1. intermetallic Pd$_2$Pt$_2$Ni$_7$ in C2/m: PET-OMat-S (machine-learned potential) volume 13 Å³/atom
2. manganese cobalt boride (MnCoB$_2$) in Pmc2$_1$, pressure: 2 GPa: GGA-PBEsol volume 8 Å³/atom
3. gallium niobium oxide (GaNbO$_4$) in C2/m, under biaxial strain of +4.5% in the (001) plane: r²SCAN volume 13 Å³/atom; vs experiment: unstrained GaNbO4 (C2): volume = 12.59 Å³/atom (diffraction)
4. intermetallic RuGa$_2$ in Fddd, under biaxial strain of -0.5% in the (001) plane: r²SCAN volume 14 Å³/atom
5. WMo2CrC4 in Imm2, Imm2 order with 44% unlike pairs: GGA-PBEsol volume 10 Å³/atom
6. CAl$_4$Cl$_6$O in R3m, pressure: 1 GPa: PET-MAD-S 1.6+D3(BJ) (machine-learned potential) volume 24 Å³/atom
7. L12 U$_3$Si: r²SCAN volume 19 Å³/atom; vs experiment: volume = 20.52 Å³/atom (diffraction)
8. B2 VRu in Pm$\bar{3}$m, +1.2% uniaxial deformation along [111]: mBEEF volume 13 Å³/atom; vs experiment: unstrained VRu (Pm-3m): volume = 13.37 Å³/atom (diffraction)
9. intermetallic YAuPb in P6$_3$/mmc: r2SCAN+rVV10 volume 24 Å³/atom; vs experiment: YAuPb (F-43m): volume = 25.39 Å³/atom (diffraction)
10. intermetallic Nb$_6$V in R$\bar{3}$, under biaxial strain of -0.75% in the (0001) plane: r²SCAN volume 17 Å³/atom
11. LaZrPt2Ge2 in P-3m1: r²SCAN volume 20 Å³/atom
12. magnesium lanthanum oxide (Mg$_3$La$_2$O$_6$) in R3m: SevenNet-l3i5 (machine-learned potential) volume 16 Å³/atom